Compound & Symmetry & Case & Method & Remark & Result & measured \\
\hline
CuBC$_4$N$_4$ & P-43m, No. 215 & -1.6% biaxial strain in the (001) plane & HISS & - & calculated band gap 5.43 eV & - \\
ScRh$_5$ & Cmmm, No. 65 & - & HSE06 & - & V/N 14.3 Å³ per atom & - \\
Cu$_2$PbTe$_3$ & Imm2, No. 44 & on the lattice of Cu2SnTe3 & HSE06 & - & calculated band gap 0.00 eV & - \\
Sr$_2$AgO$_2$I & R-3m, No. 166 & - & LAK & - & calculated band gap 3.23 eV & - \\
GaAl$_2$P$_2$Sb & I-4m2, No. 119 & -3.6% uniaxial strain along [001] & r2SCAN & - & E(ε) − E(0) 7.642 meV/atom; tension-positive uniaxial stress -2.777 GPa & - \\
Ru$_2$ZnP & P4/mmm, No. 123 & - & PET-MAD-S 1.6 (machine-learned potential) & without LO-TO splitting & highest-frequency Γ mode without LO–TO splitting 357 1/cm & - \\
TlNbO$_4$ & P2/c, No. 13 & - & HSE12s+SOC & - & Debye temperature Θ$_D$ from the average sound velocity 371.4 K & - \\
AlTe & R-3m & started as C2/m & r2SCAN+D3(BJ) & - & energy relative to the R3m phase 1.87 meV/atom & - \\
Sc4GaN5 & I4/m & - & HISS+SOC & doubtful & average electron effective mass 0.35 m₀ & - \\
CuGaAl & F-43m & - & HSE06 & - & electronic DOS in a window of about ±0.2 eV centered on the Fermi energy 0.242 states/eV per atom; mean Fermi speed 13.61 10⁵ m/s; Voigt–Reuss–Hill shear modulus 46.87 GPa; VRH Young's modulus 120.3 GPa; C$_{11}$ 136.9 GPa; C$_{12}$ 70.25 GPa & - \\
SnSbO$_2$I & I4mm, No. 107 & - & PBEsol & - & V/N 20.1 Å³ per atom & - \\
Li$_2$O & P4$_2$/mnm, No. 136 & -1.2% biaxial strain in the (110) plane & r2SCAN+D3(BJ)-ATM & without LO-TO splitting & highest-frequency Γ mode without LO–TO splitting 747 1/cm & unstrained Li2O (antifluorite, Fm-3m): highest zone-centre phonon 520 cm⁻¹ (powder, Raman spectroscopy) \\